Relaxed structures from a DFT study of Fe on C's site in Si2CN4 (Aea2)

They can include metastable forms and reference structures, such as a clean host or a free molecule. Learned potentials proposed many of the starting structures, and made any amorphous part.

A periodic cell (C11FeN48Si24, charge +1, atomic moments summing to 2.7 μB), relaxed in r2SCAN with forces of up to 0.30 eV/Å left:
84
Lattice="10.9346 0 0 5.4673 -6.963 -7.2743 5.4673 6.963 -7.2743" pbc="T T T"
C 16.4 -0.007 -14.341
N 19.258 -1.23 -11.975
N 13.819 -1.16 -11.898
C 13.717 0.04 -11.864
C 19.138 -0.031 -11.932
N 19.015 1.168 -11.852
N 13.628 1.243 -11.762
Si 7.685 -4.137 -9.716
Si 13.094 -4.125 -9.735
Si 10.4 -2.787 -9.717
Si 15.844 -2.821 -9.723
Si 16.989 2.743 -9.714
Si 11.479 2.845 -9.705
Si 8.732 4.146 -9.702
Si 14.281 4.15 -9.667
N 10.701 -1.148 -9.465
C 10.948 0.032 -9.463
N 15.999 -1.182 -9.406
C 16.366 -0.036 -9.45
N 16.719 1.113 -9.426
N 11.195 1.212 -9.399
N 17.141 -3.661 -8.963
N 8.91 -3.2 -8.951
N 7.546 3.147 -8.955
N 12.979 3.299 -8.952
N 10.255 3.804 -8.962
N 11.626 -3.739 -8.948
N 14.375 -3.325 -8.946
N 15.751 3.658 -8.941
N 16.207 -5.618 -7.433
Si 6.007 -4.063 -7.307
Si 11.453 -4.147 -7.279
Si 14.184 -2.868 -7.289
Si 8.735 -2.844 -7.275
Si 7.728 2.757 -7.288
Si 13.116 2.78 -7.304
Si 15.898 3.946 -7.253
Si 10.411 4.144 -7.28
C 13.624 -0.055 -7.155
N 13.461 1.138 -7.174
N 11.056 -5.772 -7.086
N 13.775 -1.25 -7.095
C 8.246 -0.041 -7.052
N 8.272 -1.247 -6.995
N 8.222 1.164 -7.041
N 10.824 5.756 -7
N 5.347 5.584 -6.85
N 7.523 -3.843 -6.527
N 12.982 -3.838 -6.531
N 10.25 -3.176 -6.513
N 15.71 -3.162 -6.517
N 6.188 3.003 -6.529
N 11.619 3.15 -6.537
N 14.376 3.644 -6.519
N 8.887 3.796 -6.544
Si 13.141 -4.179 -4.85
Si 11.463 2.817 -4.857
Si 14.211 4.107 -4.874
Si 8.736 4.18 -4.879
Si 7.689 -4.133 -4.829
Si 4.929 -2.82 -4.835
Si 10.427 -2.805 -4.841
Si 6.01 2.784 -4.833
N 5.323 -1.204 -4.574
N 10.887 -1.202 -4.58
C 5.47 -0.009 -4.561
C 10.971 0.002 -4.605
N 5.627 1.183 -4.469
N 11.051 1.204 -4.547
N 6.157 -3.794 -4.112
N 11.617 -3.829 -4.11
N 3.411 -3.183 -4.106
N 8.875 -3.069 -4.088
N 7.525 3.2 -4.119
N 12.99 3.152 -4.117
N 4.794 3.787 -4.117
N 10.25 3.807 -4.123
N 7.813 1.098 -2.333
C 2.685 -0.004 -2.174
C 8.266 0.014 -2.176
N 2.858 -1.197 -2.147
N 2.476 1.184 -2.13
N 8.847 -1.065 -1.891
Fe 10.202 -0.179 -0.575

A periodic cell (C11FeN48Si24, charge +1, atomic moments summing to 2.8 μB), relaxed in r2SCAN with forces of up to 0.14 eV/Å left:
84
Lattice="10.9346 0 0 5.4673 -6.963 -7.2743 5.4673 6.963 -7.2743" pbc="T T T"
C 16.47 -0.058 -14.327
Fe 20.578 0.453 -13.751
N 19.23 1.012 -12.271
N 13.39 1.169 -11.998
N 13.926 -1.181 -11.853
C 19.082 -0.179 -11.922
C 13.664 -0.005 -11.949
N 19.036 -1.349 -11.683
N 17.145 2.985 -11.391
Si 13.176 -4.143 -9.705
Si 10.431 -2.808 -9.692
Si 15.893 -2.826 -9.728
Si 16.931 2.776 -9.678
Si 11.486 2.851 -9.734
Si 8.722 4.094 -9.7
Si 14.22 4.149 -9.743
Si 7.694 -4.213 -9.635
N 16.302 -1.206 -9.498
C 10.979 0.01 -9.508
N 11.15 1.203 -9.547
N 10.802 -1.182 -9.431
C 16.385 -0.008 -9.446
N 16.474 1.191 -9.337
N 11.651 -3.803 -8.969
N 8.917 -3.181 -8.952
N 14.381 -3.147 -8.959
N 7.52 3.114 -8.95
N 12.982 3.234 -8.952
N 10.244 3.761 -8.955
N 15.735 3.823 -8.96
N 17.114 -3.758 -8.942
Si 11.517 -4.199 -7.304
Si 6.037 -3.902 -7.254
Si 8.828 -2.764 -7.28
Si 14.18 -2.766 -7.294
Si 7.65 2.838 -7.259
Si 13.11 2.796 -7.298
Si 10.414 4.099 -7.275
Si 15.799 4.179 -7.272
C 13.579 -0.014 -7.092
N 13.551 1.186 -7.108
N 11.178 -5.828 -7.023
N 13.587 -1.218 -7.024
N 8.597 -1.11 -7.023
C 8.252 0.047 -7.005
N 10.855 5.71 -7.013
N 7.904 1.2 -6.928
N 15.508 5.842 -6.944
N 5.36 -5.349 -6.665
N 13.055 -3.86 -6.556
N 7.557 -3.646 -6.526
N 10.316 -3.235 -6.538
N 15.742 -2.912 -6.534
N 11.604 3.092 -6.521
N 6.16 3.334 -6.52
N 14.324 3.707 -6.47
N 8.894 3.783 -6.532
Si 13.198 -4.241 -4.891
Si 7.679 -4.131 -4.88
Si 10.483 -2.938 -4.855
Si 6.007 2.88 -4.861
Si 8.764 4.143 -4.854
Si 4.931 -2.726 -4.814
Si 11.449 2.687 -4.846
Si 14.149 4 -4.788
N 5.599 1.252 -4.673
C 10.97 -0.136 -4.599
C 5.38 0.073 -4.573
N 11.011 1.071 -4.62
N 10.928 -1.341 -4.519
N 5.138 -1.102 -4.416
N 6.194 -3.676 -4.117
N 3.449 -3.288 -4.097
N 8.967 -3.283 -4.107
N 12.983 2.976 -4.068
N 7.527 3.19 -4.104
N 10.27 3.716 -4.109
N 4.774 3.821 -4.096
N 8.338 -1.171 -2.416
C 8.235 0.017 -2.275
N 2.82 -1.25 -2.205
C 2.698 -0.054 -2.121
N 8.139 1.211 -2.066
N 2.566 1.14 -1.972

A periodic cell (C11FeN48Si24, charge +1, atomic moments summing to 2.8 μB), relaxed in r2SCAN with forces of up to 0.24 eV/Å left:
84
Lattice="10.9346 0 0 5.4673 -6.963 -7.2743 5.4673 6.963 -7.2743" pbc="T T T"
C 16.489 -0.064 -14.342
Fe 20.634 0.433 -13.692
N 19.249 1.006 -12.261
C 13.69 0.01 -11.957
N 13.389 1.177 -11.995
N 13.982 -1.16 -11.871
C 19.084 -0.187 -11.925
N 19.028 -1.359 -11.696
N 17.157 2.972 -11.394
Si 13.181 -4.132 -9.724
Si 10.439 -2.801 -9.702
Si 15.906 -2.835 -9.736
Si 16.946 2.768 -9.681
Si 11.502 2.857 -9.741
Si 8.734 4.093 -9.706
Si 14.24 4.146 -9.748
Si 7.706 -4.219 -9.637
N 11.153 1.212 -9.563
N 16.316 -1.216 -9.504
C 10.979 0.019 -9.523
N 10.797 -1.172 -9.446
C 16.407 -0.018 -9.449
N 16.505 1.18 -9.336
N 11.661 -3.79 -8.976
N 8.928 -3.183 -8.959
N 14.396 -3.162 -8.967
N 7.537 3.108 -8.957
N 12.999 3.233 -8.959
N 10.26 3.767 -8.964
N 15.748 3.809 -8.959
N 17.124 -3.766 -8.945
Si 11.528 -4.202 -7.314
Si 6.05 -3.902 -7.255
Si 8.845 -2.763 -7.286
Si 14.189 -2.775 -7.305
Si 7.667 2.834 -7.265
Si 13.12 2.786 -7.306
Si 10.432 4.098 -7.283
Si 15.818 4.171 -7.275
N 11.184 -5.832 -7.055
C 13.588 -0.023 -7.106
N 13.571 1.178 -7.112
N 13.585 -1.228 -7.048
N 8.625 -1.109 -7.026
C 8.279 0.047 -7.007
N 10.887 5.702 -7.012
N 7.932 1.201 -6.928
N 15.547 5.834 -6.93
N 5.38 -5.347 -6.657
N 13.065 -3.866 -6.563
N 7.57 -3.637 -6.529
N 10.328 -3.242 -6.54
N 15.752 -2.91 -6.545
N 11.613 3.08 -6.529
N 6.176 3.322 -6.527
N 14.338 3.699 -6.482
N 8.909 3.787 -6.542
Si 13.209 -4.247 -4.897
Si 7.687 -4.121 -4.882
Si 10.5 -2.943 -4.856
Si 11.464 2.677 -4.853
Si 6.021 2.886 -4.866
Si 8.787 4.158 -4.865
Si 4.933 -2.719 -4.825
Si 14.155 3.994 -4.8
N 5.632 1.256 -4.661
C 10.991 -0.144 -4.605
C 5.392 0.08 -4.575
N 11.023 1.063 -4.627
N 10.959 -1.349 -4.523
N 5.132 -1.093 -4.431
N 6.202 -3.656 -4.121
N 3.457 -3.289 -4.104
N 8.98 -3.275 -4.116
N 12.998 2.965 -4.072
N 7.535 3.226 -4.116
N 10.286 3.706 -4.117
N 4.778 3.819 -4.104
N 8.376 -1.176 -2.378
C 8.242 0.015 -2.292
N 2.828 -1.252 -2.214
C 2.714 -0.056 -2.125
N 8.109 1.21 -2.14
N 2.589 1.138 -1.971

A periodic cell (C11FeN48Si24, charge +2, net moment 2 μB), relaxed in HSE06 with forces of up to 0.16 eV/Å left:
84
Lattice="10.9346 0 0 5.4673 -6.963 -7.2743 5.4673 6.963 -7.2743" pbc="T T T"
C 16.355 0.038 -14.291
Fe 10.51 -0.174 -13.29
N 19.868 -0.95 -12.298
C 19.24 0.108 -12.03
N 13.752 -1.194 -11.859
C 13.646 0.002 -11.866
N 13.487 1.192 -11.835
N 18.789 1.173 -11.833
Si 13.138 -4.182 -9.683
Si 7.698 -4.093 -9.725
Si 10.428 -2.802 -9.689
Si 15.864 -2.849 -9.692
Si 11.413 2.846 -9.702
Si 16.948 2.76 -9.748
Si 14.175 4.136 -9.698
Si 8.69 4.185 -9.695
N 16.679 1.114 -9.57
N 10.786 -1.164 -9.489
C 16.457 -0.061 -9.498
C 10.905 0.03 -9.47
N 16.256 -1.237 -9.386
N 11.008 1.224 -9.44
N 17.098 -3.833 -8.952
N 12.93 3.202 -8.961
N 15.668 3.608 -8.977
N 10.21 3.837 -8.953
N 11.628 -3.778 -8.942
N 14.36 -3.219 -8.943
N 8.905 -3.146 -8.948
N 7.488 3.185 -8.95
Si 6.013 -4.074 -7.268
Si 11.439 -4.128 -7.267
Si 8.738 -2.809 -7.271
Si 14.174 -2.814 -7.291
Si 7.734 2.777 -7.297
Si 13.058 2.787 -7.303
Si 15.839 3.8 -7.329
Si 10.376 4.195 -7.276
C 13.616 -0.016 -7.072
N 8.156 1.177 -7.062
N 13.428 1.167 -7.076
N 11.033 -5.736 -6.979
N 8.287 -1.212 -6.985
N 13.798 -1.199 -7.022
C 8.221 -0.02 -7.047
N 10.751 5.811 -6.988
N 5.536 5.393 -6.892
N 5.38 -5.607 -6.68
N 7.527 -3.807 -6.531
N 12.977 -3.802 -6.532
N 15.698 -3.151 -6.523
N 10.254 -3.117 -6.523
N 6.178 3.016 -6.511
N 11.593 3.217 -6.529
N 14.349 3.685 -6.534
N 8.864 3.811 -6.524
Si 13.076 -4.059 -4.857
Si 10.369 -2.727 -4.852
Si 14.273 4.176 -4.894
Si 7.665 -4.136 -4.839
Si 4.917 -2.821 -4.831
Si 6.017 2.757 -4.791
Si 11.479 2.889 -4.85
Si 8.713 4.146 -4.84
N 5.264 -1.201 -4.561
N 10.707 -1.092 -4.593
C 5.431 -0.018 -4.563
C 10.993 0.074 -4.594
N 5.588 1.169 -4.511
N 11.292 1.238 -4.545
N 6.135 -3.791 -4.108
N 11.593 -3.709 -4.108
N 3.405 -3.209 -4.091
N 8.857 -3.128 -4.106
N 7.525 3.144 -4.086
N 12.967 3.429 -4.09
N 4.811 3.799 -4.109
N 10.227 3.794 -4.097
N 2.655 1.238 -2.363
C 2.728 0.042 -2.305
N 2.799 -1.155 -2.21
N 7.996 1.139 -2.161
C 8.256 -0.028 -2.124
N 8.537 -1.195 -2.011

A periodic cell (C11FeN48Si24, charge +1, net moment 3 μB), relaxed in HSE06:
84
Lattice="10.9346 0 0 5.4673 -6.963 -7.2743 5.4673 6.963 -7.2743" pbc="T T T"
C 16.361 0.022 -14.315
Fe 10.463 -0.211 -13.402
N 19.84 -0.984 -12.256
C 19.226 0.074 -12.006
N 13.814 -1.182 -11.864
C 13.668 0.009 -11.872
N 18.76 1.141 -11.819
N 13.488 1.195 -11.831
Si 13.153 -4.155 -9.691
Si 7.692 -4.107 -9.726
Si 10.425 -2.819 -9.699
Si 15.882 -2.839 -9.695
Si 11.43 2.839 -9.708
Si 16.927 2.792 -9.729
Si 14.178 4.143 -9.701
Si 8.696 4.16 -9.705
N 10.777 -1.176 -9.51
C 10.913 0.016 -9.499
C 16.445 -0.036 -9.504
N 11.035 1.208 -9.472
N 16.6 1.151 -9.53
N 16.307 -1.226 -9.437
N 17.098 -3.832 -8.95
N 8.906 -3.163 -8.95
N 7.49 3.177 -8.955
N 12.944 3.191 -8.966
N 15.675 3.684 -8.973
N 10.216 3.813 -8.958
N 11.639 -3.777 -8.946
N 14.368 -3.183 -8.945
Si 5.99 -4.111 -7.261
Si 11.446 -4.136 -7.274
Si 8.73 -2.817 -7.276
Si 14.177 -2.807 -7.281
Si 7.71 2.781 -7.291
Si 13.108 2.805 -7.301
Si 15.903 3.952 -7.313
Si 10.387 4.17 -7.283
C 8.238 -0.017 -7.065
C 13.607 -0.013 -7.065
N 8.192 1.18 -7.09
N 13.467 1.176 -7.072
N 11.03 -5.749 -7.011
N 8.29 -1.213 -6.995
N 13.738 -1.204 -7.009
N 5.723 5.479 -7.039
N 10.765 5.794 -7.01
N 5.343 -5.621 -6.715
N 14.37 3.73 -6.551
N 7.523 -3.818 -6.538
N 12.984 -3.823 -6.53
N 10.252 -3.134 -6.526
N 15.708 -3.112 -6.533
N 6.166 3 -6.517
N 11.619 3.21 -6.535
N 8.876 3.799 -6.527
Si 13.075 -4.104 -4.851
Si 10.372 -2.742 -4.854
Si 11.489 2.881 -4.856
Si 14.278 4.168 -4.902
Si 7.66 -4.139 -4.848
Si 4.912 -2.818 -4.842
Si 6.027 2.752 -4.816
Si 8.727 4.151 -4.85
N 10.71 -1.104 -4.603
C 10.992 0.063 -4.607
N 11.286 1.227 -4.564
N 5.19 -1.19 -4.534
C 5.444 -0.022 -4.528
N 5.691 1.148 -4.46
N 6.141 -3.772 -4.109
N 11.59 -3.722 -4.108
N 3.41 -3.247 -4.098
N 8.86 -3.136 -4.112
N 7.526 3.173 -4.091
N 12.974 3.403 -4.096
N 4.81 3.765 -4.108
N 10.237 3.785 -4.1
N 2.646 1.223 -2.358
C 2.736 0.025 -2.314
N 2.833 -1.17 -2.245
C 8.242 -0.004 -2.152
N 8.058 1.179 -2.163
N 8.438 -1.188 -2.07

A periodic cell (C11FeN48Si24, charge -1, net moment 5 μB), relaxed in HSE06 with forces of up to 0.14 eV/Å left:
84
Lattice="10.9346 0 0 5.4673 -6.963 -7.2743 5.4673 6.963 -7.2743" pbc="T T T"
C 16.377 0.015 -14.338
Fe 10.493 -0.182 -13.503
N 19.702 -1.053 -12.177
C 19.178 0.032 -11.966
C 13.683 0.033 -11.871
N 13.92 -1.143 -11.847
N 18.742 1.126 -11.782
N 13.451 1.21 -11.828
Si 7.672 -4.119 -9.701
Si 13.165 -4.142 -9.699
Si 15.894 -2.856 -9.694
Si 10.423 -2.832 -9.719
Si 16.917 2.787 -9.725
Si 11.432 2.854 -9.723
Si 8.686 4.141 -9.705
Si 14.2 4.127 -9.694
N 10.753 -1.176 -9.531
N 16.322 -1.236 -9.487
C 10.916 0.014 -9.538
C 16.454 -0.046 -9.531
N 16.601 1.14 -9.54
N 11.071 1.204 -9.516
N 7.488 3.155 -8.954
N 12.935 3.207 -8.958
N 15.668 3.646 -8.96
N 11.65 -3.766 -8.942
N 17.097 -3.816 -8.931
N 8.915 -3.182 -8.948
N 14.372 -3.17 -8.945
N 10.204 3.791 -8.946
Si 11.48 -4.134 -7.27
Si 8.732 -2.824 -7.274
Si 14.191 -2.768 -7.277
Si 7.687 2.761 -7.281
Si 13.124 2.824 -7.293
Si 15.978 4.011 -7.282
Si 10.372 4.156 -7.275
Si 5.915 -4.108 -7.205
N 13.543 -1.211 -7.103
C 8.333 0 -7.1
C 13.51 -0.012 -7.112
N 8.333 1.198 -7.132
N 13.445 1.182 -7.08
N 5.776 5.446 -7.063
N 11.068 -5.759 -7.038
N 8.355 -1.196 -7.025
N 10.757 5.789 -7.036
N 5.255 -5.463 -6.604
N 15.745 -2.851 -6.563
N 7.509 -3.762 -6.536
N 13.012 -3.82 -6.53
N 10.261 -3.158 -6.532
N 6.139 2.826 -6.535
N 11.616 3.209 -6.533
N 14.394 3.701 -6.55
N 8.857 3.804 -6.526
Si 13.108 -4.155 -4.854
Si 7.638 -4.119 -4.869
Si 4.899 -2.765 -4.854
Si 10.384 -2.783 -4.854
Si 11.492 2.864 -4.854
Si 8.73 4.173 -4.852
Si 14.273 4.152 -4.912
Si 6.035 2.732 -4.832
N 10.707 -1.133 -4.62
C 10.985 0.034 -4.625
N 11.272 1.201 -4.592
N 5.117 -1.155 -4.383
C 5.442 -0.006 -4.397
N 5.763 1.147 -4.326
N 6.148 -3.698 -4.102
N 11.613 -3.739 -4.111
N 3.41 -3.24 -4.1
N 8.874 -3.158 -4.11
N 7.524 3.21 -4.094
N 12.978 3.344 -4.091
N 4.801 3.724 -4.112
N 10.233 3.758 -4.101
C 2.715 0.006 -2.282
N 2.624 1.203 -2.322
N 2.833 -1.187 -2.231
C 8.252 0 -2.191
N 8.08 1.189 -2.194
N 8.416 -1.188 -2.142

A periodic cell (C11FeN48Si24, charge -2, net moment 2 μB), relaxed in HSE06 with forces of up to 0.13 eV/Å left:
84
Lattice="10.9346 0 0 5.4673 -6.963 -7.2743 5.4673 6.963 -7.2743" pbc="T T T"
C 16.4 0 -14.365
Fe 10.171 0.013 -13.408
C 19.46 0.056 -12.215
N 19.418 -1.182 -11.867
N 13.949 -1.14 -11.869
C 13.696 0.031 -11.897
N 18.792 1.07 -11.812
N 13.471 1.208 -11.85
Si 7.676 -4.145 -9.709
Si 13.174 -4.117 -9.708
Si 10.422 -2.841 -9.728
Si 15.906 -2.81 -9.707
Si 11.469 2.833 -9.725
Si 16.921 2.823 -9.701
Si 8.715 4.118 -9.72
Si 14.222 4.158 -9.697
N 10.778 -1.192 -9.502
N 16.277 -1.177 -9.487
C 10.943 -0.004 -9.538
C 16.4 0.015 -9.487
N 11.118 1.184 -9.522
N 16.497 1.207 -9.418
N 8.924 -3.214 -8.95
N 14.387 -3.154 -8.951
N 7.512 3.155 -8.953
N 12.976 3.2 -8.961
N 10.233 3.766 -8.955
N 11.662 -3.761 -8.947
N 17.117 -3.759 -8.945
N 15.725 3.805 -8.947
Si 11.501 -4.146 -7.278
Si 8.742 -2.847 -7.282
Si 14.203 -2.799 -7.268
Si 7.681 2.779 -7.283
Si 13.146 2.824 -7.286
Si 10.399 4.141 -7.285
Si 5.925 -4.123 -7.249
Si 15.94 4.172 -7.229
N 11.07 -5.773 -7.088
N 13.631 -1.215 -7.07
C 8.298 -0.015 -7.086
C 13.549 -0.02 -7.1
N 8.229 1.181 -7.087
N 13.437 1.171 -7.085
N 10.781 5.773 -7.063
N 8.384 -1.211 -7.032
N 16.075 -5.506 -6.867
N 5.585 5.596 -6.688
N 6.149 2.974 -6.555
N 7.507 -3.785 -6.542
N 13.015 -3.82 -6.531
N 10.264 -3.193 -6.531
N 15.76 -2.919 -6.545
N 11.625 3.187 -6.537
N 14.383 3.71 -6.538
N 8.882 3.791 -6.535
Si 13.149 -4.268 -4.852
Si 7.658 -4.125 -4.868
Si 10.425 -2.828 -4.854
Si 6.04 2.782 -4.86
Si 11.492 2.834 -4.856
Si 8.753 4.179 -4.864
Si 14.242 4.176 -4.883
Si 4.906 -2.773 -4.841
N 10.778 -1.183 -4.626
C 10.949 0.004 -4.645
N 11.116 1.192 -4.625
C 5.491 -0.008 -4.482
N 5.838 1.136 -4.495
N 5.149 -1.155 -4.398
N 11.636 -3.782 -4.102
N 6.164 -3.714 -4.109
N 3.418 -3.244 -4.108
N 8.9 -3.173 -4.109
N 7.534 3.236 -4.103
N 13.001 3.188 -4.111
N 4.787 3.679 -4.097
N 10.258 3.779 -4.109
N 2.862 -1.211 -2.209
N 8.357 -1.17 -2.206
C 2.707 -0.021 -2.22
C 8.227 0.022 -2.224
N 2.569 1.171 -2.204
N 8.073 1.211 -2.222

A periodic cell (C11FeN48Si24, charge -3, net moment 3 μB), relaxed in HSE06 with forces of up to 0.12 eV/Å left:
84
Lattice="10.9346 0 0 5.4673 -6.963 -7.2743 5.4673 6.963 -7.2743" pbc="T T T"
C 16.361 0.037 -14.31
Fe 11.609 -0.371 -13.343
N 13.328 -1.163 -12.193
C 13.14 0.122 -12.243
N 13.739 1.173 -11.792
N 18.813 1.2 -11.779
C 19.074 0.021 -11.728
N 19.277 -1.149 -11.594
N 15.681 -2.973 -11.391
Si 7.692 -4.032 -9.793
Si 13.182 -4.158 -9.689
Si 10.438 -2.867 -9.704
Si 15.901 -2.756 -9.682
Si 11.452 2.783 -9.725
Si 16.931 2.913 -9.675
Si 8.758 4.209 -9.722
Si 14.171 4.119 -9.643
N 10.86 -1.222 -9.48
C 10.908 -0.024 -9.523
N 10.94 1.178 -9.507
N 16.163 -1.096 -9.362
C 16.374 0.083 -9.437
N 16.589 1.265 -9.441
N 17.137 -3.718 -8.966
N 7.525 3.265 -8.957
N 10.262 3.803 -8.966
N 11.673 -3.791 -8.913
N 8.937 -3.175 -8.923
N 14.391 -3.192 -8.939
N 12.965 3.075 -8.945
N 15.708 3.842 -8.891
Si 6.074 -4.342 -7.286
Si 8.748 -2.81 -7.258
Si 13.016 2.619 -7.269
Si 7.712 2.832 -7.297
Si 10.39 4.168 -7.286
Si 11.477 -4.119 -7.237
Si 14.269 -2.904 -7.249
N 12.959 0.912 -7.185
N 8.25 1.227 -7.18
N 5.855 -5.934 -7.126
C 13.456 -0.174 -7.081
C 8.317 0.032 -7.129
Si 15.768 3.957 -7.143
N 11.028 -5.735 -6.995
N 8.398 -1.159 -7.04
N 10.762 5.809 -7.043
N 13.926 -1.268 -6.935
N 13.001 -3.818 -6.499
N 7.556 -3.733 -6.494
N 15.765 -3.275 -6.537
N 10.289 -3.101 -6.497
N 6.198 3.005 -6.534
N 11.573 3.205 -6.525
N 14.34 3.239 -6.482
N 8.888 3.822 -6.534
N 4.665 5.289 -6.165
Si 14.478 4.356 -5.075
Si 4.989 -2.894 -4.887
Si 8.641 4.301 -4.875
Si 7.742 -4.214 -4.845
Si 13.129 -4.134 -4.811
Si 10.392 -2.703 -4.816
Si 6.058 2.754 -4.827
Si 11.483 2.997 -4.813
N 5.346 -1.25 -4.651
N 10.708 -1.041 -4.604
C 5.576 -0.076 -4.617
C 10.88 0.155 -4.582
N 5.821 1.094 -4.532
N 11.041 1.342 -4.522
N 6.2 -3.813 -4.1
N 11.641 -3.635 -4.065
N 3.461 -3.194 -4.106
N 8.901 -3.133 -4.059
N 7.57 3.166 -4.085
N 12.999 3.363 -4.148
N 4.808 3.629 -4.042
N 2.638 1.262 -2.379
C 2.783 0.08 -2.314
N 2.957 -1.115 -2.235
N 8.068 1.163 -2.157
N 8.222 -1.233 -2.089
C 8.164 -0.033 -2.137

A periodic cell (C11FeN48Si24, charge -4, net moment 4 μB), relaxed in HSE06 with forces of up to 0.15 eV/Å left:
84
Lattice="10.9346 0 0 5.4673 -6.963 -7.2743 5.4673 6.963 -7.2743" pbc="T T T"
C 16.386 0.06 -14.317
N 13.788 -1.153 -11.865
C 13.66 0.043 -11.9
N 13.558 1.235 -11.854
N 18.851 1.185 -11.791
C 19.118 0.009 -11.649
N 19.342 -1.147 -11.448
Si 7.729 -3.989 -9.785
Si 13.184 -4.312 -9.672
Si 10.473 -2.792 -9.728
Si 15.901 -2.797 -9.682
Si 11.447 2.847 -9.742
Si 16.935 2.895 -9.68
Si 8.752 4.242 -9.731
C 10.883 0.048 -9.58
N 10.857 1.25 -9.626
Si 14.132 4.224 -9.644
N 10.896 -1.148 -9.487
C 16.413 0.052 -9.465
N 16.135 -1.113 -9.442
N 16.685 1.224 -9.439
N 17.183 -3.673 -8.971
N 14.4 -3.227 -8.962
N 12.965 3.054 -8.972
N 7.526 3.3 -8.96
N 10.257 3.853 -8.961
N 11.678 -3.729 -8.932
N 8.963 -3.106 -8.946
N 15.681 3.759 -8.913
Si 6.053 -4.302 -7.293
Si 11.491 -4.101 -7.278
Si 14.263 -2.905 -7.287
Si 8.777 -2.754 -7.277
N 12.75 0.827 -7.334
Si 13.027 2.53 -7.316
Si 7.692 2.916 -7.29
Si 10.43 4.198 -7.281
C 13.322 -0.22 -7.181
Si 15.628 3.853 -7.181
N 8.445 -1.094 -7.058
C 8.296 0.094 -7.108
N 8.158 1.285 -7.124
N 5.819 -5.865 -7.047
N 10.99 -5.707 -7.004
N 13.864 -1.272 -6.993
N 10.806 5.828 -7.003
N 15.775 -3.174 -6.555
N 13.01 -3.824 -6.508
N 7.566 -3.683 -6.527
N 10.302 -3.089 -6.511
N 6.204 3.207 -6.527
N 11.61 3.205 -6.541
N 8.908 3.869 -6.524
N 14.397 2.89 -6.438
N 15.112 5.24 -6.387
Si 14.382 4.301 -5.084
Si 7.701 -4.09 -4.873
Si 4.959 -2.808 -4.901
Si 13.143 -4.157 -4.824
Si 10.403 -2.736 -4.82
Si 6.058 2.823 -4.849
Si 11.538 2.935 -4.84
Si 8.737 4.181 -4.827
C 5.504 -0.001 -4.664
N 5.725 1.17 -4.704
N 5.256 -1.173 -4.606
N 10.776 -1.089 -4.601
C 10.963 0.1 -4.59
N 11.169 1.281 -4.553
N 13.03 3.376 -4.162
N 6.186 -3.724 -4.12
N 11.643 -3.686 -4.078
N 3.45 -3.179 -4.111
N 8.917 -3.156 -4.077
N 7.573 3.162 -4.089
N 4.831 3.74 -4.085
N 10.276 3.871 -4.107
N 2.691 1.309 -2.366
C 2.8 0.121 -2.314
N 8.138 -1.203 -2.227
N 2.934 -1.079 -2.249
N 7.853 1.056 -2.192
C 8.486 -0.019 -1.733
Fe 9.885 -0.048 -0.138

A periodic cell (C11FeN48Si24, charge -2, net moment 4 μB), relaxed in HSE06 with forces of up to 0.24 eV/Å left:
84
Lattice="10.9346 0 0 5.4673 -6.963 -7.2743 5.4673 6.963 -7.2743" pbc="T T T"
C 16.374 0.013 -14.352
Fe 10.195 -0.1 -13.335
C 19.49 0.183 -12.262
N 19.769 -1.071 -12.118
C 13.688 0.043 -11.874
N 13.906 -1.138 -11.837
N 18.672 1.039 -11.796
N 13.493 1.225 -11.831
Si 7.673 -4.125 -9.699
Si 13.164 -4.14 -9.701
Si 15.902 -2.855 -9.679
Si 10.422 -2.844 -9.723
Si 11.437 2.845 -9.723
Si 16.908 2.784 -9.714
Si 8.689 4.124 -9.724
Si 14.195 4.125 -9.698
N 10.786 -1.193 -9.523
N 16.326 -1.233 -9.472
C 10.927 0 -9.549
C 16.445 -0.04 -9.488
N 11.074 1.192 -9.534
N 16.554 1.151 -9.438
N 7.483 3.168 -8.953
N 12.94 3.189 -8.953
N 15.669 3.685 -8.964
N 11.651 -3.774 -8.944
N 17.096 -3.834 -8.923
N 8.917 -3.183 -8.943
N 14.371 -3.174 -8.945
N 10.204 3.776 -8.946
Si 11.483 -4.138 -7.27
Si 8.752 -2.803 -7.274
Si 14.188 -2.805 -7.268
Si 7.673 2.808 -7.28
Si 13.121 2.811 -7.282
Si 15.926 4.108 -7.28
Si 10.377 4.154 -7.278
Si 5.947 -4.166 -7.186
N 11.029 -5.759 -7.07
N 13.578 -1.231 -7.086
C 8.33 0.033 -7.094
C 13.507 -0.035 -7.104
N 8.269 1.229 -7.093
N 13.404 1.157 -7.08
N 5.541 5.611 -7.055
N 10.777 5.783 -7.052
N 8.416 -1.161 -7.048
N 15.738 -2.927 -6.562
N 5.488 -5.554 -6.515
N 13.008 -3.844 -6.532
N 7.524 -3.713 -6.529
N 10.276 -3.152 -6.526
N 6.14 2.955 -6.539
N 11.604 3.196 -6.529
N 14.374 3.674 -6.532
N 8.861 3.828 -6.523
Si 7.642 -4.113 -4.875
Si 4.885 -2.797 -4.856
Si 14.271 4.194 -4.9
Si 13.115 -4.271 -4.849
Si 10.407 -2.802 -4.841
Si 6.033 2.75 -4.849
Si 11.491 2.866 -4.845
Si 8.733 4.184 -4.844
N 10.744 -1.148 -4.606
C 10.983 0.028 -4.616
N 11.225 1.205 -4.588
C 5.457 -0.024 -4.48
N 5.83 1.115 -4.456
N 5.086 -1.161 -4.433
N 11.615 -3.773 -4.104
N 6.162 -3.683 -4.092
N 3.405 -3.277 -4.105
N 8.881 -3.155 -4.112
N 7.524 3.213 -4.096
N 12.976 3.325 -4.085
N 4.791 3.678 -4.095
N 10.235 3.768 -4.091
N 2.855 -1.195 -2.25
C 2.727 -0.002 -2.282
N 2.63 1.195 -2.306
N 8.353 -1.194 -2.179
C 8.225 -0.003 -2.207
N 8.081 1.19 -2.197
